At the LDA (VWN) level, VPtS4 (Cm) (spins parallel) shows a largest local magnetic moment (spin contribution) of 0.740 μB.
According to r2SCAN+rVV10, orthorhombic H4CuO2Cl2 (#53) has a largest local magnetic moment (spin contribution) of 0.660 μB.
At the HSE06 level, an isolated sheet of chromium(III) oxychloride (+0.5% uniaxial strain in its plane, at right angles to a shortest lattice vector) shows a largest local magnetic moment (spin contribution) of 2.912 μB.
According to v2-sregTM, Na2HgMnCl6 (R3) (spins ferromagnetic) has a largest local magnetic moment (spin contribution) of 4.443 μB.
According to rev-vdW-DF2, orthorhombic CoAuCl3 (#36) (on the lattice of AgCoCl3) has a largest local magnetic moment (spin contribution) of 2.360 μB.
According to MN15, monoclinic C4H8CuN2O4 (#14) (at 6 GPa) has a largest local magnetic moment (spin contribution) of 0.687 μB.
According to r2SCAN+D3(BJ), orthorhombic C6H15Cl3CuN2O (#33) has a largest local magnetic moment (spin contribution) of 0.635 μB.
At the PBEsol level, monoclinic OsSc2LiO6 (#14) (+1% biaxial strain in the (001) plane) shows a largest local magnetic moment (spin contribution) of 1.955 μB, an energy difference ΔE with respect to the unstrained lattice of 1.468 meV per atom and an average in-plane stress (tensile positive) of 2.354 GPa.
At the HSE12s level, orthorhombic iridium tetrafluoride (#43) shows a largest local magnetic moment (spin contribution) of 0.773 μB.
At the PBEsol level, tetragonal IrBaK2O4 (#119) (+2% biaxial strain in the (001) plane) shows a largest local magnetic moment (spin contribution) of 1.114 μB and an average in-plane stress (tensile positive) of 3.369 GPa.
According to PBEsol+SOC, Ba2GdSbO6 (P4/mmm) (P4/mmm order with 67% unlike pairs) has a largest local magnetic moment (spin contribution) of 6.703 μB and a maximum absolute site-resolved orbital moment m_orb of 0.012 μB.
According to r2SCAN, monoclinic Co5Cu3O8 (#12) has a largest local magnetic moment (spin contribution) of 2.620 μB.
According to LDA+U, monoclinic H4FeO2Br2 (#12) has a largest local magnetic moment (spin contribution) of 3.674 μB.
At the PBEsol level, BaCuNiF6 (C2) shows a largest local magnetic moment (spin contribution) of 1.713 μB.
At the MS2 level, orthorhombic MnMg2Se3 (#44) (at 4 GPa) shows a largest local magnetic moment (spin contribution) of 4.215 μB.
At the HSE06 level, rhombohedral In3VO6 (#146) (spins alternating (0001) planes) shows a largest local magnetic moment (spin contribution) of 1.846 μB.
According to r2SCAN, CuFeBr2I2 (P1) (+2% biaxial strain in the (001) plane, other dimensions held) has a largest local magnetic moment (spin contribution) of 3.732 μB, an energy difference ΔE with respect to the unstrained lattice of 1.203 meV per atom and an average in-plane stress (tensile positive) of 0.264 GPa.
At the SCAN+rVV10 level, tetragonal VRbCs2OF5 (#107) shows a largest local magnetic moment (spin contribution) of 1.038 μB.
According to HSE06, Mn2CoSi (F-43m) (remark: doubtful: the cells may be in different spin or electronic states, so their differences needn't come from the stated change) has a largest local magnetic moment (spin contribution) of 3.904 μB.
At the HSE06 level, rhombohedral TaCr2MgO6 (#146) (on the lattice of MgV2TaO6) shows a largest local magnetic moment (spin contribution) of 3.473 μB.
According to AM05, orthorhombic NiCaO2 (#59) (at 2 GPa) has a largest local magnetic moment (spin contribution) of 1.423 μB.
According to HSE06, defect chalcopyrite manganese gallium selenide (+1% uniaxial strain along [001], other dimensions held) has a largest local magnetic moment (spin contribution) of 4.497 μB, a median photon energy hν for optical transitions of 6.334 eV, an energy difference ΔE with respect to the unstrained lattice of 0.515 meV per atom and a tension-positive uniaxial stress of 0.556 GPa. Measurements on unstrained MnGa2Se4 (I-4) find an ordered moment of 4.8 μB (for Mn, neutron powder diffraction at 4.2 and 3 K).
At the HSE06 level, monoclinic Au6NiCoMn (#8) shows a largest local magnetic moment (spin contribution) of 4.456 μB.
According to HSE06, triclinic Fe4As5O13 (#2) (remark: not the ground state) has a largest local magnetic moment (spin contribution) of 4.176 μB.